First-principles data

tetragonal Y2LaCu (P4mm) / hybrid DFT (HSE06) / volume 29 Å3/atom
trigonal YIn6GaN8 (P3m1) / PET-OMAD-S (machine-learned potential) / bulk modulus B0 129 GPa
tetragonal RbCsMgBrCl3 (I4mm) / WC / volume 31 Å3/atom
rhombohedral germanium selenide (R-3m), +2.4% shear, axes [1-100] and [11-20] / DFT-LDA / ΔE vs. the undeformed cell 1.800 meV per atom / shear stress 1.070 GPa
C2F6S (P21/m), at 4 GPa / r2SCAN+D3(BJ) / length of lattice vector a 5.208 angstrom / b-axis length 6.739 angstrom / unit-cell edge length c 5.889 angstrom / mass density 2.801 g/cm3 / nearest-neighbor distance averaged over all atoms 1.436 angstrom / shortest F nearest-neighbour distance 1.345 angstrom
orthorhombic Au6LiAg (Cmmm) / PET-OMat-S (machine-learned potential) / transverse elastic wave velocity in the polycrystal 1.223 km s⁻¹ / Debye temperature (elastic) 159.0 K
cubic ScCu4Al (F-43m) / DFT (r2SCAN) / D(E) averaged from about 0.2 eV below to about 0.2 eV above EF 0.150 states/eV per atom
RbBeBr3 (Cmc21) / r2SCAN-L / E_f -1.6 eV/atom
rhombohedral CdZn4Se2Te3 (R3m) / PET-MAD-S 1.6+D3(BJ) (machine-learned potential) (remark: without LO-TO splitting) / ω_max(Γ) 233 cm-1
orthorhombic Ta5Pd (Cmmm) / DFT (PBEsol) / bulk modulus B0 213 GPa
LuInGa2N4 (P3m1) / mBEEF / calculated energy band gap 1.3 eV
Ga2SnTe (I-42d) / DFT-LDA / volume 29 Å3/atom
monoclinic MgHg2ZnTe3S (Cm) / hybrid DFT (HSE06) / E_f -0.6 eV/atom
rhombohedral ZrNbAlGa3 (R3m) / SCAN+rVV10 / D(E) averaged from about 0.4 eV below to about 0.4 eV above EF 0.346 states/eV per atom / ZrNbAl4–ZrNbGa4 mixing energy (F-43m endmembers as reference) -36.59 meV per atom
Zr3Co6AlIn2 (Immm) / PBEsol+DMFT / largest screened d-shell local moment in the paramagnetic phase 0.482 Bohr magnetons / largest instantaneous d-electron local moment 1.466 Bohr magnetons / ratio of the quasiparticle effective mass to the band mass 1.953
LuAlO3 (P21/m) / DFT (r2SCAN) (remark: without LO-TO splitting) / ω_max(Γ) 797 cm-1
tetragonal CrFe2ZnN (P4/mmm) / SCAN (remark: doubtful: it includes the strain energy of another functional's geometry) / E_f -0.1 eV/atom
trigonal TlPbGaH6 (P3m1) / DFT (PBEsol) / hole effective mass (harmonic mean over directions) 0.832 m0
cubic boron arsenide, (110)-plane biaxial strain: -1% / PET-OMat-S (machine-learned potential) / volume 14 Å3/atom [measured: unstrained BAs (F-43m): volume 13.63 Å³/atom (diffraction)]
monoclinic molybdenum diarsenide (C2/m), (001)-plane biaxial strain: +1.6% / DFT (PBEsol) / volume 17 Å3/atom [measured: unstrained MoAs2 (C2): volume 16.77 Å³/atom (diffraction)]
monoclinic YScO4 (Cm), under 6 GPa pressure / hybrid DFT (HSE06) / volume 11 Å3/atom
trigonal Cd2Zn4S3Se3 (P3m1), (10-10)-plane biaxial strain: -0.5% / DFT (PBEsol) (remark: without LO-TO splitting) / ω_max(Γ) 323 cm-1
Zr2Ta2CoIrSi4 (C222) / DFT (r2SCAN) / net magnetization 0.2 μB/atom
tetragonal In5As4Sb (I-4m2) / optB88-vdW (remark: doubtful: it includes the strain energy of another functional's geometry) / E_f -0.2 eV/atom
orthorhombic CdSiPAs (I2_12_12_1) / DFT (r2SCAN) / volume 23 Å3/atom
hexagonal NaSnAs (P6_3mc) / r2SCAN+rVV10 / volume 27 Å3/atom
rhombohedral ZnAu (R-3m), (1,1) superlattice / DFT (r2SCAN) / (ρλ)_c 8.222 10⁻¹⁶ Ω m²
trigonal InSb2 (P-3m1) / PET-MAD-S 1.6 (machine-learned potential) / E_f 0.0 eV/atom
tetragonal Cd5OS4 (I-4m2) / DFT (r2SCAN) / wavenumber of the lowest-lying optical phonon at the Brillouin zone centre (negative if imaginary) 38.04 cm-1
trigonal RbHgAlF6 (P312), at the lattice parameters of RbHgGaF6 / hybrid DFT (HSE06) / wavenumber of the lowest-lying optical phonon at the Brillouin zone centre (negative if imaginary) 63.03 cm-1
trigonal LiAu2ZnAl (P3m1) / LAK / D(E) averaged from about 0.2 eV below to about 0.2 eV above EF 0.328 states/eV per atom
tetragonal scheelite bismuth vanadate, (110)-plane biaxial strain: -1.5% / optB88-vdW / volume 13 Å3/atom [measured: unstrained BiVO4 (Pbcn): volume 13.44 Å³/atom (diffraction)]